First-principles data

Q: What does PBE+D3(BJ) give for trigonal SbPS4 in P3m1?
A: The average volume per atom is 20.2 A^3/atom.
In experiments on SbPS4 (P-1), the volume is 25.58 Å³/atom (293 K, diffraction).

Task: estimate the LDA result for trigonal Al3As2Sb in P3m1.
Answer: average volume per atom 24.3 A^3/atom

Task: estimate the SevenNet-0 (machine-learned potential) result for monoclinic MnCoAs4 in P2/m (+1% biaxial strain in the (001) plane).
Answer: average volume per atom 15.8 A^3/atom

Task: estimate the PBE+U result for tetragonal RbGdNb2O7 in P4/mmm.
Answer: average volume per atom 15.7 A^3/atom

Task: estimate the PBE result for monoclinic CuCr2S4 in P2/m.
Answer: average volume per atom 16.7 A^3/atom
Experiment gives CuCr2S4 (Fd-3m) a volume of 16.91 Å³/atom (diffraction).

Task: estimate the BLYP result for hexagonal Sc6BSnSi in P-6.
Answer: average volume per atom 20.8 A^3/atom

Q: What does r2SCAN give for orthorhombic Li2BiSbS4 in Pmma?
A: The average volume per atom is 20.7 A^3/atom.

Q: What does PBEsol give for CaHfAg7Hg3 in Pm?
A: The average volume per atom is 19.0 A^3/atom.

Task: estimate the PBEsol result for orthorhombic ordered BaZr0.5Ti0.5O3 in Amm2.
Answer: average volume per atom 13.8 A^3/atom

Task: estimate the PET-OMAD-S (machine-learned potential) result for skutterudite LaOs4Sb12 (at 6 GPa).
Answer: average volume per atom 22.4 A^3/atom

Q: What does PBE+D3(BJ) give for trigonal ordered MoVS3.5Te0.5 in P3m1 (-1% biaxial strain in the (0001) plane)?
A: The average volume per atom is 17.3 A^3/atom.

Task: estimate the PET-OMat-S (machine-learned potential) result for TiO2(B) in C2/m (+0.8% biaxial strain in the (001) plane).
Answer: average volume per atom 12.3 A^3/atom
Experiment gives unstrained TiO2 (P42/mnm) a volume of 10.38 Å³/atom (diffraction).